We ran r2SCAN on tetragonal As1 Ca3 Cs1 Si1 in P4/nmm and found that its bulk modulus is 28 GPa.

We ran r2SCAN+U on trirutile Cr₂MoO₆ and found that its bulk modulus is 226 GPa.

We ran r2SCAN+U+rVV10 on LiCuO2 in C2/m and found that its bulk modulus is 80 GPa.

We ran r2SCAN on orthorhombic ScVO₄ (scandium vanadate) in Cmcm and found that its bulk modulus is 91 GPa. As measured, ScVO4 (zircon, I41/amd) has a bulk modulus of 178 GPa (300 K, high-pressure powder XRD).

We ran r2SCAN on Ge2Ta2O9 in C2/c and found that its bulk modulus is 170 GPa.

We ran r2SCAN on monoclinic C15 Li1 Nb10 S6 Ta6 Ti2 in C2/m and found that its bulk modulus is 121 GPa.

When tetragonal N1 Sc1 V2 in P4/nmm is calculated with r2SCAN, the bulk modulus is 158 GPa.

When rhombohedral Ca1 Li2 Sn2 Te4 in R3̄m is calculated with r2SCAN, the bulk modulus is 37 GPa.